crystal	space group	system	method	result	expt.
rhombohedral Bi2Te3	R-3m	-	r2SCAN	crystal density 7.29 g/cm3; energy relative to competing phases -64 meV/atom; E_coh per atom 2.54 eV/atom	density 7.862 g/cm³ (tellurobismuthite, Bi2Te2S type, 298 K, X-ray diffraction), cohesive energy 2.34 eV per atom (heats of formation)
Al7Ge8SbO28	P1	gap: HSE06, wavelength: 589, thickness: 500	r2SCAN with independent particles and HSE06's gap, at 589 nm	n at 589 nm (for ħω < direct Eg) 1.77; birefringence Δn at 589 nm for a photon energy below the direct gap 0.045	-
NaInSi2O6 pyroxene	-	-	r2SCAN	cell volume per atom 11.7 Å³/atom	volume 11.59 Å³/atom (diffraction)
ordered Ba1.5Ca1.5MoN4	P2_12_12_1	-	r2SCAN	crystal density 4.76 g/cm3; energy relative to competing phases 15 meV/atom; E_coh per atom 5.03 eV/atom	-
Ti4AlBi2	I4/mcm	-	r2SCAN	magnetization M 0.55 Bohr magnetons per atom	-
Ca2Ir2Zn	Immm	-	PBEsol	cell volume per atom 20.0 Å³/atom	-
pyrite-type CoPS	-	-	r2SCAN+rVV10	crystal density 5.18 g/cm3; energy relative to competing phases 13 meV/atom; E_coh per atom 4.49 eV/atom	CoPS (pyrite-type derivative, tetragonal): density 5.08 g/cm³ (298 K, X-ray density)
Cu2ZnSiSe2S2	C2	-	r2SCAN	crystal density 4.73 g/cm3; energy relative to competing phases 10 meV/atom; E_coh per atom 3.68 eV/atom	-